Computed values

crystal	space group	system	theory	result	experiment
Ge1 N8 Si5	Pm, monoclinic	+1.5% isotropic strain within the (010) plane	PBEsol	average volume per atom 11.0 Å^3/atom	-
Ga1 In1 Se2	R3m, rhombohedral	-	LAK	computed smallest valence-to-conduction band gap at the same k-point 1.251 eV	-
ScInN2	R-3m	-	SCAN	electron band mass 0.72 m_e	-
Li1 Na1 Nb1 O6 Ta1	R3, rhombohedral	-3% isotropic strain within the (11-20) plane	revPBE	strain-induced change in total energy 15.09 meV atom⁻¹; mean in-plane stress σ∥ (positive = tensile) -7.206 GPa	-
ZrHfGe2	Pmmn	-	PET-MAD-S 1.6 (machine-learned potential)	maximum phonon frequency at Γ (simulation cell) 240.7 cm-1	-
Co4 Fe3 Pd4 Pt1	Pmm2, orthorhombic	-	SevenNet-0 (machine-learned potential)	ΔEf 0.00 eV/atom	-
Mo3 N4 W1	P63mc, hexagonal	-1% isotropic strain within the (0001) plane	PBEsol	average volume per atom 9.7 Å^3/atom	-
Ga2AlNP2	Imm2	-	PBE	electron band mass 0.10 m_e	-
W2C	P-31m	-1.2% biaxial strain in the (10-10) plane	r²SCAN	cell parameter along the c axis 4.692 Å; ρ 17.01 g/cm3; mean nearest-neighbour distance 2.091 Å; minimum first-shell distance around C 2.080 Å; distance from carbon to the furthest atom in its first coordination sphere 2.118 Å; relative change in the (10-10) interplanar spacing 1.089 %	unstrained W2C (P-31m): a = 5.19, c = 4.724 Å (neutron powder diffraction); unstrained W2C (hexagonal close-packed, P63/mmc): density = 17.2 g/cm³ (given as specific gravity)
I1 N1 Sr2	R-3m, rhombohedral	-	HSE06@PBE	computed energy band gap 2.76 eV	-
α-La2S3	-	+1% isotropic strain within the (001) plane	LDA	a 7.500 Å; unit-cell edge length b 4.133 Å; cell parameter along the c axis 15.38 Å; ρ 5.211 g/cm3; mean nearest-neighbour distance 2.855 Å; minimum first-shell distance around La 2.841 Å	La2S3 (Pnma): a = 7.66, b = 4.22, c = 15.95 Å (diffraction, on the paper's own axes); unstrained La2S3 (orthorhombic, Pnma): density = 5 g/cm³
cubic ZrN	-	-	optB88-vdW	incompressibility 243 GPa	bulk modulus = 248 GPa